Calculated properties

DFT-r2SCAN run on SnPdF₆ in R3̄, (0001) in-plane biaxial strain of +1.5%, no out-of-plane cell relaxation finished: lowest optical phonon at the zone centre (negative if imaginary) = -33.99 cm⁻¹
DFT-r2SCAN run on Lu₄Te₃SeS₃ in C2 finished: lowest optical phonon at the zone centre (negative if imaginary) = 17.14 cm⁻¹, mean electronic relative permittivity = 7.984, long-wavelength refractive index (mean over directions) = 2.825
DFT-PBEsol run on Rb2SrSnS4 in I-42m, on the lattice of K2SrSnS4 finished: lowest optical phonon at the zone centre (negative if imaginary) = 72.55 cm⁻¹, mean electronic relative permittivity = 4.921, long-wavelength refractive index (mean over directions) = 2.218, birefringence (extraordinary less ordinary index) = 0.080
DFT-PBEsol run on HgPb3S3Se in Pmmm finished: lowest optical phonon at the zone centre (negative if imaginary) = 12.55 cm⁻¹
SevenNet-l3i5 (machine-learned potential) run on Ag₄HfMg in Cmmm, P = 1.5 GPa finished: lowest optical phonon at the zone centre (negative if imaginary) = -26.29 cm⁻¹
AM05 run on Ta4W in R-3m finished: lowest optical phonon at the zone centre (negative if imaginary) = 134.7 cm⁻¹
DFT-HSE06 run on Co₂RuScC in P4/mmm, (001) plane strained biaxially by -2% (remark: doubtful) finished: lowest optical phonon at the zone centre (negative if imaginary) = 149.1 cm⁻¹
DFT-PBEsol run on MnP-type WP in Pnma, (001) plane strained biaxially by +4.5% finished: lowest optical phonon at the zone centre (negative if imaginary) = 114.0 cm⁻¹
PET-OMat-S (machine-learned potential) run on Y2Co3Al in R-3m finished: lowest optical phonon at the zone centre (negative if imaginary) = -45.28 cm⁻¹
DFT-r2SCAN run on CaLaMg4 in Imm2, on the lattice of CaLaIn4 finished: lowest optical phonon at the zone centre (negative if imaginary) = 66.76 cm⁻¹
MACE-MPA-0 (machine-learned potential) run on ordered Hf₀.₅Ti₁.₅NbN₃ in P312 finished: lowest optical phonon at the zone centre (negative if imaginary) = 119.9 cm⁻¹
r²SCAN+D3(BJ) run on ordered Hf₃Te₀.₅Se₁.₅ in Amm2, (001) plane strained biaxially by +1% finished: lowest optical phonon at the zone centre (negative if imaginary) = 67.18 cm⁻¹
r²SCAN+rVV10 run on ZrHf2SSe5 in P3m1, at 1 GPa finished: lowest optical phonon at the zone centre (negative if imaginary) = 21.30 cm⁻¹
rVV10 run on ZnPbSSe in P6₃mc finished: lowest optical phonon at the zone centre (negative if imaginary) = 16.73 cm⁻¹
PET-MAD-S 1.6+D3(BJ) (machine-learned potential) run on CsRbCd2P2 in P4mm, +0.8% biaxial strain in the (001) plane finished: lowest optical phonon at the zone centre (negative if imaginary) = 65.61 cm⁻¹
N12-SX run on IrCa₂H₅ in I4mm, at the lattice parameters of Sr₂IrH₅ finished: lowest optical phonon at the zone centre (negative if imaginary) = 106.4 cm⁻¹
DFT-PBEsol run on In4GaPAs4 in R3m, +3% biaxial strain in the (0001) plane finished: lowest optical phonon at the zone centre (negative if imaginary) = 33.19 cm⁻¹
DFT-r2SCAN run on AgAuSn in F-43m finished: lowest optical phonon at the zone centre (negative if imaginary) = 105.2 cm⁻¹, electron-phonon coupling constant λ = 0.967, electrons' mean free path at 300 K = 5.724 nm
MACE-MPA-0 (machine-learned potential) run on Rb2Ga2SiGe in P-6m2, +3% biaxial strain in the (0001) plane finished: lowest optical phonon at the zone centre (negative if imaginary) = 41.96 cm⁻¹
DFT-PBEsol run on ThTeF2 in Pmmn, -0.8% uniaxial strain along [001] finished: lowest optical phonon at the zone centre (negative if imaginary) = 65.38 cm⁻¹
DFT-r2SCAN run on PdZrBa₂O₆ in Fm3̄m finished: lowest optical phonon at the zone centre (negative if imaginary) = 120.5 cm⁻¹, mean lattice thermal conductivity at 300 K = 9.027 W/(m K), mean lattice thermal conductivity at 300 K with a single isotope of each element = 9.139 W/(m K)
DFT-HSE06 run on ordered LaTa₀.₅Nb₁.₅Ir₂ in C222 finished: lowest optical phonon at the zone centre (negative if imaginary) = 81.65 cm⁻¹
DFT-HSE06 run on IrSi in P4/nmm finished: lowest optical phonon at the zone centre (negative if imaginary) = 92.15 cm⁻¹
DFT-PBEsol run on GaCo₃Sc₂ in R3̄m, +0.5% axial strain in the [11̄00] direction finished: lowest optical phonon at the zone centre (negative if imaginary) = 96.05 cm⁻¹
DFT (LDA) run on Ir₂CaGe₂ in I4/mmm finished: lowest optical phonon at the zone centre (negative if imaginary) = 119.3 cm⁻¹
rev-vdW-DF2 run on 2H-WSe₂ finished: lowest optical phonon at the zone centre (negative if imaginary) = 22.32 cm⁻¹, mean lattice thermal conductivity at 300 K = 34.91 W/(m K), lattice thermal conductivity across the c axis at 300 K = 51.02 W/(m K), lattice thermal conductivity along the c axis at 300 K = 2.711 W/(m K), mean lattice thermal conductivity at 300 K with a single isotope of each element = 37.38 W/(m K); vs experimental value: thermal conductivity = 2.45 W/(m K) (along c, 295 K, time-domain thermoreflectance), thermal conductivity = 40 W/(m K) (in the basal plane, 295 K, time-domain thermoreflectance)
DFT-HSE06 run on ZnCoRhNb in I4̄m2, P = 20 GPa finished: lowest optical phonon at the zone centre (negative if imaginary) = 192.1 cm⁻¹
PET-OMAD-S (machine-learned potential) run on Al₂B₃P₄Sb in R3m finished: lowest optical phonon at the zone centre (negative if imaginary) = 71.92 cm⁻¹
DFT-r2SCAN run on Rh₅Sb₃ in Cmmm finished: lowest optical phonon at the zone centre (negative if imaginary) = -71.15 cm⁻¹
DFT-r2SCAN run on LiSrP in P-6m2, +2.4% biaxial strain in the (11-20) plane finished: lowest optical phonon at the zone centre (negative if imaginary) = 112.4 cm⁻¹
HSEsol run on BiCdMgK₃O₆ in C2 finished: lowest optical phonon at the zone centre (negative if imaginary) = 96.87 cm⁻¹
AM05 run on VC₂ in P6/mmm, at the lattice parameters of VB₂ finished: lowest optical phonon at the zone centre (negative if imaginary) = -449.4 cm⁻¹